We ran r2SCAN+rVV10 on Ag1 Ba2 P1 (R-3m) and found that its density is 4.55 g/cm³, its E_compound − E_competing phases is 133 meV atom⁻¹ and its cohesive energy Ec is 3.55 eV atom⁻¹.

We ran DD-RSH-CAM with spin-orbit coupling on rutile tin dioxide (P42/mnm) and found that its theoretical Eg is 4.14 eV. In experiments on it, the band gap is 3.6 eV (300 K, optical).

When As1 K1 S2 (Cc) is calculated with r2SCAN+rVV10, the density is 2.71 g/cm³, the E_compound − E_competing phases is -26 meV atom⁻¹ and the cohesive energy Ec is 3.32 eV atom⁻¹.

When Er1 F7 Rb1 Sb1 (Cmcm) is calculated with HSE (remark: 4f levels left out), the theoretical Eg is 5.95 eV.

When La2NbIr3Be12 (P6/mmm) is calculated with r²SCAN, the ρ(300 K) is 22.6 μΩ cm.

We ran r²SCAN on O6 Re2 Si1 (P-31m) (temperature: 300) and found that its r2SCAN-BTE phonon thermal conductivity at room temperature, maximised over all directions is 60.78 W m-1 K-1, its isotope-pure κph at room temperature, averaged over directions (BTE, r2SCAN) is 59.28 W m-1 K-1, its relative weight of four-phonon processes in the scattering of heat-conducting phonons at room temperature (r2SCAN Boltzmann transport) is 1.0 %, its Λ50 at room temperature (phonon BTE, r2SCAN) is 239.8 nm, its κL along a at room temperature (BTE, r2SCAN) is 60.78 W m-1 K-1 and its phonon thermal conductivity along b at room temperature from r²SCAN Boltzmann transport calculations is 60.78 W m-1 K-1.

When BP (R3m) is calculated with r2SCAN+rVV10, the bulk elastic modulus is 172 GPa. Measurements on BP (F-43m) find a bulk modulus of 172 GPa.

When O8 W3 Zr1 (P3m1) is calculated with r2SCAN+U, the G is 111 GPa and the tensile modulus is 283 GPa.

When the (10-13) Al1 Dy1 Ga1 surface (P63/mmc) is calculated with r²SCAN, the E_vac − EF is 3.63 eV.

When Al4 Nb3 O24 Sr8 Ta1 (Pm-3m) is calculated with HSE, the volume is 11.7 Å³/atom.

We ran r²SCAN on the (01-19) Al2 Ga3 K1 P6 Sn1 surface (P3m1) (remark: may be polar) and found that its γ_surf is 0.86 J m⁻².

We ran PBEsol's harmonic phonons on strontium oxide (P63/mmc) and found that its band-gap ZPR (fixed lattice) is -354 meV and its band gap renormalization at room temperature (fixed lattice) is -409 meV.

We ran GGA-PBEsol on the (210) Be2 Ni1 V1 surface (Fm-3m) and found that its E_vac − EF is 4.50 eV.

When O2 Si3 Y1 (P-3m1) is calculated with r²SCAN, the bulk elastic modulus is 119 GPa.

We ran derived from HSE06, and from the Bethe-Salpeter equation (on r2SCAN's bands, from G0W0's gap), with any spin-orbit correction on Rb5Na2Er3(IO3)F15 (P3m1) (gap: G0W0) and found that its first bright exciton energy with spin-orbit correction is 5.78 eV.

When the (22-1) Ba2 Pb1 S6 Sc2 surface (C2/c) is calculated with r²SCAN (remark: perhaps lowered by a distortion), the γ_surf is 0.55 J m⁻².